r2SCAN meta-GGA run on 1T-tin diselenide finished: a-axis lattice constant = 3.840 Å, length of lattice vector c = 6.528 Å [lab value: a = 3.83 Å (CdI2-type layered, single crystal, HRTEM)]
DFT (PBE) run on BaMnO3 (barium manganite) (P6_3mc) finished: a-axis lattice constant = 5.753 Å, length of lattice vector c = 4.825 Å [lab value: a = 5.7, c = 4.816 Å (powder X-ray diffraction)]
r2SCANh run on enargite-type copper thiophosphate finished: a-axis lattice constant = 7.236 Å, b-axis length = 6.296 Å, length of lattice vector c = 6.043 Å [lab value: a = 7.282, b = 6.339, c = 6.075 Å (diffraction, on the paper's own axes)]
r2SCAN-L run on vanadium aluminum carbide MAX phase finished: a-axis lattice constant = 2.889 Å, length of lattice vector c = 13.105 Å [lab value: a = 2.916, c = 13.13 Å]
vdW-DF2 run on rock-salt tantalum carbide finished: a-axis lattice constant = 4.554 Å [lab value: a = 4.454 Å (NaCl type, powder, 300 K, X-ray diffraction)]
MS2 run on CdCsSe3Y (Cmcm) finished: a-axis lattice constant = 4.259 Å, b-axis length = 16.125 Å, length of lattice vector c = 11.093 Å [lab value: a = 4.239, b = 15.819, c = 11.064 Å (153 K, diffraction, on the paper's own axes)]
AM05 run on α-magnesium antimonide finished: a-axis lattice constant = 4.556 Å, length of lattice vector c = 7.186 Å [lab value: a = 4.573, c = 7.229 Å (D5_2)]
r2SCAN meta-GGA run on InNi2Ti (Fm-3m) finished: a-axis lattice constant = 6.067 Å [lab value: a = 6.098 Å (X-ray diffraction)]
r2SCAN meta-GGA run on ferroelectric sodium nitrite finished: a-axis lattice constant = 3.481 Å, b-axis length = 5.376 Å, length of lattice vector c = 5.501 Å [lab value: a = 3.518, b = 5.382, c = 5.535 Å (120 K, on the paper's own axes)]
r2SCANh run on hexagonal pentatitanium trisilicide finished: a-axis lattice constant = 7.424 Å, length of lattice vector c = 5.097 Å [lab value: a = 7.465, c = 5.162 Å (diffraction)]
r2SCAN+D4 run on Rh2FeSn (I4/mmm) finished: a-axis lattice constant = 4.120 Å, length of lattice vector c = 6.974 Å [lab value: a = 4.15, c = 6.912 Å (tetragonally distorted Heusler, 293 K)]
revTPSS run on hexagonal palladium silicide finished: a-axis lattice constant = 6.499 Å, length of lattice vector c = 3.406 Å [lab value: a = 6.49, c = 3.45 Å (C22 type)]
r2SCAN+D3 run on triclinic thallium antimony sulfide finished: a-axis lattice constant = 6.163 Å, b-axis length = 6.339 Å, length of lattice vector c = 11.776 Å, unit-cell parameter α = 101.34 deg, β = 97.43 deg, angle between the a and b axes = 103.97 deg [lab value: a = 6.123, b = 6.293, c = 11.838 Å (on the paper's own axes)]
rev-vdW-DF2 run on CaB3O3(OH)5·4H2O (P21/c) (remark: it relaxed far from the starting structure) finished: a-axis lattice constant = 8.354 Å, b-axis length = 11.378 Å, length of lattice vector c = 10.925 Å, β = 113.27 deg
optB88-vdW run on CdSb-type zinc monoarsenide finished: a-axis lattice constant = 5.780 Å, b-axis length = 7.291 Å, length of lattice vector c = 7.619 Å [lab value: a = 5.677, b = 7.28, c = 7.559 Å (X-ray diffraction, on the paper's own axes)]
revPBE run on BaGd2CuO5 (Gd211) (Pnma) finished: a-axis lattice constant = 12.444 Å, b-axis length = 5.798 Å, length of lattice vector c = 7.410 Å [lab value: a = 12.321, b = 5.724, c = 7.226 Å (diffraction, on the paper's own axes)]
vdW-DF2 run on HI3O9Sr (P2_1/c) finished: a-axis lattice constant = 7.313 Å, b-axis length = 16.491 Å, length of lattice vector c = 7.573 Å, β = 92.30 deg
rVV10 run on tolbachite (CuCl2) (C2/m) finished: a-axis lattice constant = 6.987 Å, b-axis length = 3.336 Å, length of lattice vector c = 6.637 Å, β = 122.21 deg [lab value: a = 6.897, b = 3.296, c = 6.816 Å (monoclinic layered, 293 K, x-ray powder diffraction, on the paper's own axes)]
B3LYP run on InNaTe2 (I4/mcm) finished: a-axis lattice constant = 8.633 Å, length of lattice vector c = 7.412 Å [lab value: a = 8.33, c = 7.27 Å (diffraction)]
revPBE+D3 run on ZrSiS (zirconium silicon sulfide) (P4/nmm) finished: a-axis lattice constant = 3.496 Å, length of lattice vector c = 7.977 Å [lab value: a = 3.544 Å (tetragonal)]
r2SCAN+D3 run on ClMoNa3O4 (P4/nmm) finished: a-axis lattice constant = 7.405 Å, length of lattice vector c = 5.264 Å [lab value: a = 7.494, c = 5.341 Å (296 K, diffraction)]
r2SCAN meta-GGA run on Pb3Zr5 (P6_3/mcm) finished: a-axis lattice constant = 8.626 Å, length of lattice vector c = 5.863 Å [lab value: a = 8.529, c = 5.864 Å (D8_8)]
DFT (PBE) run on Na2SO3 (P-3) finished: a-axis lattice constant = 5.535 Å, length of lattice vector c = 6.248 Å [lab value: a = 5.451, c = 6.152 Å (hexagonal)]
DFT (PBE) run on rock-salt nickel(II) oxide finished: a-axis lattice constant = 4.192 Å [lab value: a = 4.17 Å (rock salt)]
revPBE+D3 run on HoFeO3 (Pnma) finished: a-axis lattice constant = 5.625 Å, b-axis length = 7.584 Å, length of lattice vector c = 5.236 Å [lab value: a = 5.591, b = 7.602, c = 5.278 Å (diffraction, on the paper's own axes)]
rVV10 run on H3PO4 (phosphoric acid) (P2_1/c) finished: a-axis lattice constant = 5.752 Å, b-axis length = 4.791 Å, length of lattice vector c = 11.444 Å, β = 94.65 deg
MS2 run on strontianite (strontium carbonate) finished: a-axis lattice constant = 6.007 Å, b-axis length = 5.106 Å, length of lattice vector c = 8.433 Å [lab value: a = 6.023 Å (powder X-ray diffraction, on the paper's own axes)]
AM05 run on α-Ta2C (P-3m1) finished: a-axis lattice constant = 3.090 Å, length of lattice vector c = 4.917 Å [lab value: a = 3.103, c = 4.938 Å (experimental value quoted from Bowman)]
rev-vdW-DF2 run on B2 TiCo (Pm-3m) finished: a-axis lattice constant = 2.959 Å [lab value: a = 2.991 Å (bcc, X-ray diffraction)]
RPBE run on L21 GeRu2V finished: a-axis lattice constant = 6.061 Å
B3LYP run on B20 cobalt monosilicide (P2_13) finished: a-axis lattice constant = 4.422 Å [lab value: a = 4.44 Å (FeSi type (B20))]
DFT (PBE) run on Er2CdS4 (Fd-3m) finished: a-axis lattice constant = 11.216 Å [lab value: a = 11.135 Å (spinel)]